Calculated properties

| Crystal | Space group | System | Method | Remark | Result | observed |
|---|---|---|---|---|---|---|
| MgMnF4 | C2/c | (010) surface, 10.8 Å film | HSE | - | theoretical bandgap 5.21 eV | - |
| Ni5As2 | Ibam, No. 72 | - | r2SCAN+rVV10 | - | atomic volume 11.5 Å³ per atom | Ni5As2 (P63cm): volume = 11.98 Å³/atom (diffraction) |
| MgAuZn2 | I4/mmm | (100) surface, 4.0 Å film | vdW-DF2 | doubtful | vacuum work function 3.28 eV | - |
| NaClF2 | R-3m, No. 166 | - | GGA-PBEsol | - | cell parameter a 3.729 Å; cell length c 17.06 Å; ρ 2.338 g cm⁻³; average nearest-neighbour interatomic distance 1.998 Å; minimum atomic pair distance r_min 1.877 Å | - |
| RhTaO4 | P2/c, No. 13 | - | HSE | - | cell parameter a 4.556 Å; lattice constant b 5.655 Å; cell length c 5.098 Å; ρ 8.797 g cm⁻³; average nearest-neighbour interatomic distance 1.952 Å; β (conventional cell) 90.32 degrees | - |
| AgCuAsO4 | I-4, No. 82 | - | PBEsol+DMFT | - | maximum PM-phase persistent d-shell moment 0.887 μ_B; highest instantaneous on-site magnetic moment of the d electrons 0.961 μ_B | - |
| Ta4MoSSe9 | R3m, No. 160 | - | r2SCAN+D3(BJ) | - | cell parameter a 3.409 Å; cell length c 95.88 Å | - |
| trirutile-type NiSb2O6 | - | (1 0 0) surface plane, thickness t = 7.0 Å | HSE | - | maximum local spin moment 1.752 μ_B | - |
| Zr5AgIn4 | P4/mmm, No. 123 | (1 0 1) surface plane, thickness t = 9.2 Å | GGA-PBEsol | - | vacuum work function 3.81 eV | - |
| InSbO3 | R3m, No. 160 | Pb_Sb, 1-in-7 replacement | r²SCAN | - | theoretical largest E_g near the Fermi energy 2.932 eV; theoretical E_LUMO − E_HOMO 0.425 eV | - |
| ordered Hg0.5Zn0.5S0.5Se0.5 | P2221, No. 17 | (1 1 0) surface plane, thickness t = 16.3 Å | HSE | - | ionisation energy 6.13 eV | - |
| double perovskite Ca2CoTeO6 | - | V_O^× (site 1 of 3), supercell size: 40 atoms | PBEsol+DMFT | - | maximum PM-phase persistent d-shell moment 2.889 μ_B; highest instantaneous on-site magnetic moment of the d electrons 2.917 μ_B | - |